{"compound": "MnAgO2", "space_group": "P6_3/mmc", "method": "PBEsol", "density of states N(E) averaged over approximately EF ± 0.4 eV [states/eV per atom]": 0.484, "spin polarization P close to the Fermi level [%]": -52.91, "maximum local spin moment [Bohr magnetons]": 2.058}
{"compound": "PtInNb6", "space_group": "P-4m2", "system": "superlattice with 2/2 periodicity", "method": "r²SCAN", "density of states N(E) averaged over approximately EF ± 0.4 eV [states/eV per atom]": 0.963}
{"compound": "Pt2GeSi", "space_group": "Pmc21", "method": "PW91", "density of states N(E) averaged over approximately EF ± 0.4 eV [states/eV per atom]": 0.264}
{"compound": "Nb2S2TeSe", "space_group": "R3m", "system": "1 + 1 superlattice", "method": "PBE", "density of states N(E) averaged over approximately EF ± 0.4 eV [states/eV per atom]": 0.749}
{"compound": "AlGaCO", "space_group": "P3m1", "method": "PW91", "remark": "doubtful", "density of states N(E) averaged over approximately EF ± 0.4 eV [states/eV per atom]": 0.102}
{"compound": "ZrHf3Si2N2", "space_group": "Pm", "method": "PBE", "density of states N(E) averaged over approximately EF ± 0.4 eV [states/eV per atom]": 0.382}
{"compound": "Mo", "space_group": "Im-3m", "measured": "plasma energy = 7.46 eV (by Drude fit to optical constants); Mo (Im-3m): product of resistivity and mean free path = 7.7 10⁻¹⁶ Ω m² (film, 295 K, by Fuchs' model, Fuchs-Sondheimer fit of resistivity against thickness)", "method": "LDA", "density of states N(E) averaged over approximately EF ± 0.4 eV [states/eV per atom]": 0.641, "free-carrier plasma energy averaged over all directions [eV]": 8.892, "mean ρ0 × λ over crystal directions [10⁻¹⁶ Ω m²]": 5.800}
{"compound": "fcc Rh", "method": "LDA", "density of states N(E) averaged over approximately EF ± 0.4 eV [states/eV per atom]": 1.290}
{"compound": "Ir4RuTiW2", "space_group": "Pmm2", "system": "superlattice with 1/1 periodicity", "method": "PBE", "density of states N(E) averaged over approximately EF ± 0.4 eV [states/eV per atom]": 0.689}
{"compound": "TiTaZr2Si4", "space_group": "Pm", "system": "superlattice with 2/2 periodicity", "method": "PBE", "density of states N(E) averaged over approximately EF ± 0.4 eV [states/eV per atom]": 0.403}
{"compound": "A15 PtMo3", "method": "PBE", "density of states N(E) averaged over approximately EF ± 0.4 eV [states/eV per atom]": 1.026}
{"compound": "Bi3Th", "space_group": "Pm-3m", "method": "SCAN", "density of states N(E) averaged over approximately EF ± 0.4 eV [states/eV per atom]": 0.489}